| compound | space group | system | theory | remark | result | measured |
|---|---|---|---|---|---|---|
| barium trisulfide | P-42_1m, No. 113 | - | DFT-PBE | - | calculated E_g 1.38 eV | BaS3 (P-421m): band gap = 2.51 eV (nanostructure, diffuse reflectance) |
| SrZn2Sb2 | P-3m1, No. 164 | (11-20) slab, 9.1 Å thick film | DFT-PBEsol | - | ionization potential 3.87 eV | - |
| AgP2VSe6 | C2 | sheet, 1 layer | MACE-MPA-0 (machine-learned potential) | doubtful: it includes the strain energy of another functional's geometry | heat of formation -0.27 eV atom⁻¹ | - |
| InGaS3 | P1, No. 1 | Pb(In) defect (4-fold site), 1 out of 6 | DFT-r2SCAN | doubtful: it includes the strain energy of another functional's geometry | substitutional energy 1.78 eV | - |
| Th3B2C3 | P2/m, No. 10 | (110) slab, 7.8 Å thick film | DFT-r2SCAN | doubtful: it includes the strain energy of another functional's geometry | surface energy σ 1.15 J m-2 | - |
| α-cristobalite germanium dioxide | P4_12_12, No. 92 | Bi(Ge) defect, 1 out of 8 | HSE06@PBE | - | calculated width of the largest electronic gap close to E_F 2.176 eV; calculated gap between the highest occupied and lowest unoccupied levels 1.457 eV; total spin magnetic moment of the cell 1 μB; largest single-site spin moment (m_max) 0.178 μB | undoped GeO2 (rutile, P42/mnm): band gap = 4.68 eV (10 K, optical absorption) |
| K6Cl5Br | P2/m, No. 10 | Sr(K) defect (site 4 of 4), 1 out of 12 | DFT-PBEsol | doubtful: it includes the strain energy of another functional's geometry | substitutional energy 0.81 eV | - |
| Al2InGaO6 | R3 | - | DFT-PBE | - | m_e* 0.29 m₀ | - |
| LiSc3 | Immm, No. 71 | - | DFT-PBEsol | - | average DOS within approximately ±0.4 eV of the Fermi level 1.423 states/eV per atom; ħω_p (directional average) 2.767 eV; direction-averaged resistivity scaling figure of merit (ρ_0λ) 13.41 10⁻¹⁶ Ω m²; ΔH_mix from the P63/mmc end members Sc and Li 120.4 meV/atom | - |
| dicopper antimonide | - | thin film exposing the (001) face, t ≈ 12 Å, outermost Sb atoms replaced with Pb | vdW-DF-cx | - | average DOS within approximately ±0.2 eV of the Fermi level 0.361 states/eV per atom | - |
| BaPbHfZrO6 | Pmmm, No. 47 | - | HSEsol | - | calculated E_g 4.55 eV | - |
| titanium trisulfide | P2_1/m, No. 11 | two-dimensional crystal, 2L | rVV10 | - | electron affinity χ 5.22 eV | - |
| HfGeSi2O8 | C2, No. 5 | neutral Va(Si) defect (site 1 of 2), 24 atoms/cell | DFT-PBEsol | - | calculated width of the largest electronic gap close to E_F 2.744 eV; calculated gap between the highest occupied and lowest unoccupied levels 0.460 eV | - |
| InGaAlP3 | P3m1, No. 156 | (11-20) slab, 5.9 Å thick film | DFT-PBEsol | - | surface energy σ 0.85 J m-2 | - |
| Rb2BrI | P4/mmm, No. 123 | neutral Va(Rb) defect (next to 4 Br and 2 I), 32 atoms/cell | PBE0 | - | calculated width of the largest electronic gap close to E_F 5.022 eV; calculated gap between the highest occupied and lowest unoccupied levels 0.878 eV; total spin magnetic moment of the cell 1 μB; largest single-site spin moment (m_max) 0.116 μB | - |
| rhombohedral molybdenum disulfide | - | two-dimensional crystal, 4L | PET-OMat-S+D3(BJ) (machine-learned potential) | - | energy of cleavage 0.47 J m-2 | - |
| InAl4GaN6 | Cm, No. 8 | - | DFT-PBEsol | - | m_e* 0.26 m₀ | - |
| cobalt | Im-3m, No. 229 | - | MACE-MPA-0 (machine-learned potential) | - | elastic modulus C11 196.3 GPa; elastic modulus C12 209.2 GPa; elastic modulus C44 162.8 GPa | - |
| CaAlAs | P3m1, No. 156 | neutral Va(As) defect, 27 atoms/cell | vdW-DF-cx | - | average DOS within approximately ±0.4 eV of the Fermi level 0.223 states/eV per atom | - |
| gallium niobate | I-4m2, No. 119 | - | MACE-MPA-0 (machine-learned potential) | - | volume 12.7 Å3/atom | GaNbO4 (C2): volume = 12.59 Å³/atom (diffraction) |
| Sn3CSi12 | I-4m2, No. 119 | - | DFT-r2SCAN | - | calculated E_g 0.00 eV | - |
| CdCl2-type nickel iodide | - | two-dimensional crystal, 2L | rev-vdW-DF2 | not the ground state | ionization potential 5.27 eV | - |
| ferroelectric LiNbO3 | R3c | - | GW (G₀W₀@PBE) | - | calculated E_g 5.00 eV | band gap = 4.0 eV (approximate value) |
| manganese antimonide | P6_3/mmc, No. 194 | (11-20) slab, 8.0 Å thick film | DFT-PBEsol | - | net magnetization 1.59 μB per atom | - |
| CoNi2S4 | Fddd, No. 70 | Fe(Co) defect, 1 out of 4 | DFT-PBEsol | doubtful | substitutional energy -0.03 eV | - |
| Na2SeO | P4/mmm, No. 123 | (110) slab, 8.2 Å thick film | DFT-PBE | - | average DOS within approximately ±0.2 eV of the Fermi level 0.865 states/eV per atom | - |
| Na2HCl | - | thin film exposing the (11-20) face, ~7 Å thick ({110} of the parent cubic lattice) | HSEsol | - | calculated E_g 4.24 eV | - |
| BiSbSe3 | - | two-dimensional crystal | DFT-PBE | - | m_e* 0.12 m₀ | - |
| HfWN2 | P-6m2, No. 187 | O(N) defect, 12.5% O doping | LAK | - | average DOS within approximately ±0.4 eV of the Fermi level 0.259 states/eV per atom | - |
| GeSiO4 | P21/c | neutral O vacancy (next to 1 Ge and 2 Si), 36-atom cell | DFT-PBE | - | average outward breathing displacement of the defect's nearest neighbours -0.022 Å; max. displacement of host atoms 0.313 Å | - |
| rock-salt barium oxide | - | (001) slab, 11.0 Å thick film | DFT-r2SCAN | - | ionization potential 3.17 eV | BaO (Fm-3m): ionisation energy = 5 eV (photoemission threshold) |
| InGa2Al2AsP4 | Cm | - | GFN1-xTB (tight binding) | - | polycrystalline shear modulus in the Voigt-Reuss-Hill approximation 34.68 GPa; E_VRH 89.19 GPa; Γ-point frequency of the computational cell's topmost phonon branch 412.2 cm^-1; Poisson's ratio (Hill) 0.286; calculated Vickers hardness (empirical relation) 5.236 GPa; aggregate compressional wave velocity V_P 5.575 km s⁻¹ | - |